- Co<sub>2</sub>Fe<sub>3</sub> (C2/m, #12), -2.4% biaxial strain in the (001) plane: r2SCAN net magnetic moment 2.4 μB/atom
- RuLaCa2O6 (P-1, No. 2): HSE06 (remark: not the ground state) net magnetic moment 0.3 μB/atom
- CrGa<sub>2</sub>O<sub>4</sub> (P-3m1, #164): rVV10+SOC net magnetic moment 0.5 μB/atom
- PdNiF6 (R-3), +0.75% shear strain between [0001] and [11-20]: WC net magnetic moment 0.2 μB/atom; vs expt.: unstrained PdNiF6 (LiSbF6 type, R-3): saturation moment per atom = 0.177 μB (4.2 K, magnetization vs 1/H)
- CaLaCoGa (F-43m, #216): rSCAN (remark: not the ground state) net magnetic moment 0.3 μB/atom
- TaWV2S8 (P3m1): r²SCAN+D3(BJ) net magnetic moment 0.2 μB/atom
- TiCo2Ga (Fm-3m): r²SCAN-L net magnetic moment 0.3 μB/atom; vs expt.: saturation moment per atom = 0.1875 μB
- MnCoPtNi (Pmmm, #47), +1.5% biaxial strain in the (001) plane, other dimensions held: optB86b-vdW net magnetic moment 1.2 μB/atom